[rSCAN] wurtzite BAs (P63mc): calculated band gap = 1.33 eV; vs experiment: BAs (cubic (zinc blende), F-43m): band gap = 1.82 eV (single crystal, 300 K, UV-visible absorption)
[PBE0@PBE] β-indium(II) selenide, two-dimensional crystal, 3 layers: electron affinity = 4.22 eV; vs experiment: InSe (layered, R3m): electron affinity = 4.45 eV (few layers)
[DFT-PBEsol] NiAs-type chromium monoantimonide (P6_3/mmc, no. 194), (10-10) facet, 13.9 Å film: work function = 4.78 eV
[PBE+D3(BJ)] AlInPAs (R3m, no. 160), (11-20) facet, 16.3 Å film: calculated band gap = 0.92 eV
[HSE06@PBE] Ge5Si (P3m1, no. 156), neutral Si on the Ge site (Si_{Ge}) (site 2 of 5), 24-atom cell (remark: doubtful: the step to a band edge, which was taken from another method's bands, may not hold here): calculated widest gap near the Fermi level = 0.975 eV, calculated gap between filled and empty levels = 0.975 eV
[DFT (LDA)] TiVSi2 (Pmm2): calculated band gap = 0.00 eV
[HSE06@PBE] HgCd2STe2 (Imm2, no. 44), (010) facet, 8.9 Å film: ionization energy = 5.72 eV
[PET-MAD-S 1.6 (machine-learned potential)] Ta2W2TiC5 (I4/mmm): shear modulus (Hill average) = 167.1 GPa, Young's modulus (Hill average) = 421.3 GPa, elastic constant C11 = 503.0 GPa, elastic constant C12 = 279.4 GPa, elastic constant C13 = 114.6 GPa, elastic constant C33 = 616.8 GPa
[LAK] Sn2GeC3N8 (Pm, no. 6): mean electron mass = 0.24 m_e
[PET-OMat-S (machine-learned potential)] Cu3Co2 (Immm, no. 71): shear modulus (Hill average) = 60.83 GPa, Young's modulus (Hill average) = 162.1 GPa
[PET-OMat-S (machine-learned potential)] L21 InNi2Mn, neutral Mn-site vacancy (V_{Mn}), 32-atom cell, from the pure elements: defect formation energy = 1.48 eV
[DFT-PBE] TiO2(B) (C2/m), N substituting for O (site 3 of 4), 3.12% N: lattice constant a = 12.27 Å, lattice constant b = 3.754 Å, lattice constant c = 6.648 Å, mean distance from the doped site to its 2 nearest neighbours = 1.883 Å, change in volume per atom = 0.427 %
[PBE+D3(BJ)] BiSbTe3 (R3m, no. 160), two-dimensional crystal, 1 layer: energy of formation = -0.08 eV/atom
[PET-OMat-S (machine-learned potential)] Cd2SSe (P4/nmm, no. 129), (100) facet, 6.0 Å film: surface energy = 0.56 J/m2
[DFT (r2SCAN)] PtSrGe3 (I4mm, no. 107), (100) facet, 9.0 Å film: density of states within about 0.2 eV of the Fermi level = 0.332 states/eV per atom
[DFT (LDA)] high quartz (silicon(IV) oxide): volume = 13.6 Å³/atom; vs experiment: volume = 13.23 Å³/atom (diffraction)
[DFT (r2SCAN)] GaZr2 (I4/mcm, no. 140), Ga-site Ge (Ge_{Ga}), 12.5% Ge: lattice constant a = 6.699 Å, lattice constant c = 5.430 Å, mean distance from the doped site to its 10 nearest neighbours = 2.842 Å, change in volume per atom = -0.195 %
[r²SCAN+rVV10] In (Im-3m), (111) surface, 14.3 Å film (remark: doubtful): density of states within about 0.2 eV of the Fermi level = 0.397 states/eV per atom
[PBE+D3(BJ)] MoTaSe2S2 (Cm, no. 8), two-dimensional crystal, 1 layer (remark: doubtful): work function = 5.39 eV
[optB88-vdW] ZnCuO2, thin film exposing the (110) face, about 8 Å thick ({110} on the underlying tetragonal axes): ionization energy = 4.68 eV
[DFT-PBE] InBi2SbTe6, two-dimensional crystal (remark: doubtful): ionization energy = 5.32 eV
[EAM (force field)] Al2Mg (Cmmm, no. 65), (010) facet, 18.9 Å film: surface energy = 0.72 J/m2
[PET-OMat-S (machine-learned potential)] MoTaSe4 (P-6m2, no. 187), Se-site Bi (Bi_{Se}) (next to 3 Mo), 1 in 16 (remark: doubtful: it includes the strain energy of another functional's geometry): substitution energy = 1.65 eV
[DFT (r2SCAN)] α-Sn (Fd-3m): lattice constant a = 6.559 Å, density = 5.589 g/cm³, mean distance to the nearest neighbour = 2.840 Å, shortest distance between two atoms other than H = 2.840 Å; vs experiment: a = 6.49 Å (grey, 293 K), density = 5.85 g/cm³ (α (grey tin), 274 K)
[DFT (LDA)] NiRuSi2 (P2_1, no. 4), (001) facet, 13.7 Å film (remark: doubtful: it includes the strain energy of another functional's geometry): surface energy = 2.24 J/m2
[DFT-PBEsol] Sn3SeTe2 (P-3m1, no. 164), (10-10) facet, 11.3 Å film: electron affinity = 4.30 eV
[DFT-PBEsol] L12 MnNi3, (111) facet, 6.1 Å film: density of states within about 0.2 eV of the Fermi level = 1.290 states/eV per atom, spin polarisation near the Fermi level = -35.88 %, largest spin moment on one atom = 3.417 μB
[DFT-PBEsol] Mg2PCl (P-6m2, no. 187): calculated band gap = 1.15 eV
[PET-MAD-S 1.6 (machine-learned potential)] AlInNaK (I-4m2, no. 119): volume = 26.1 Å³/atom
[SevenNet-l3i5 (machine-learned potential)] Pb2SSe (P4/nmm), neutral Pb-on-Se antisite, 32-atom cell, from the pure elements: defect formation energy = 2.41 eV
[r²SCAN+rVV10] ZrSi2 (Cmcm), Ge substituting for Si (next to 4 Si and 4 Zr), 25% Ge: density of states within about 0.4 eV of the Fermi level = 0.238 states/eV per atom
[DFT (r2SCAN)] Ge3Si (P3m1), (11-20) surface, 12.0 Å film, hydrogen-capped: ionization energy = 4.59 eV